DFT results

[r²SCAN] Rb2Be2O3 (P2_1/c, no. 14): calculated band gap = 3.77 eV
[r²SCAN] LuPtAs (F-43m, no. 216): density = 11.85 g/cm³, energy above competing phases = 84 meV/atom, cohesive energy = 5.53 eV/atom, states at Fermi level = 0.02 per eV per atom
[HSE06] Fr2ZrAs2 (Cmc2_1, no. 36): calculated band gap = 0.58 eV
[r²SCAN+rVV10] KPdI3 (P2/m): density = 4.27 g/cm³, energy above competing phases = 76 meV/atom, cohesive energy = 2.71 eV/atom
[r²SCAN] MnCrSbO6 (P4_2nm, no. 102): net moment = 0.00 μB/atom
[r²SCAN] CaCO3 (P321, no. 150): net moment = 0.00 μB/atom
[r²SCANh] cubic Li2S: volume = 15.3 Å³/atom; vs observed: volume 15.62 Å³/atom (diffraction)
[r²SCAN] Sn2SiS4 (Fd-3m, no. 227): net moment = 0.00 μB/atom